trigonal GeNbAsO6 (space group P312) by GGA-PBE (remark: without LO-TO splitting) -> ω_max(Γ) 698 cm-1
Sr2BiTaO6 (space group Pmm2) by GGA-PBEsol -> mean atomic volume 16.7 Å³/atom
Pt2Pd2GeSi3 (space group Pm) by PW91 -> density of states within about 0.2 eV of the Fermi energy 0.244 states/eV per atom
monoclinic CuGaSSe (space group Cc), biaxially strained by +1.5% in the (001) plane by PBE+D3 -> computed Eg^dir 0.295 eV; vs observed: unstrained CuGaSSe (I-42d): band gap 2.08 eV (experimental value quoted from Samanta)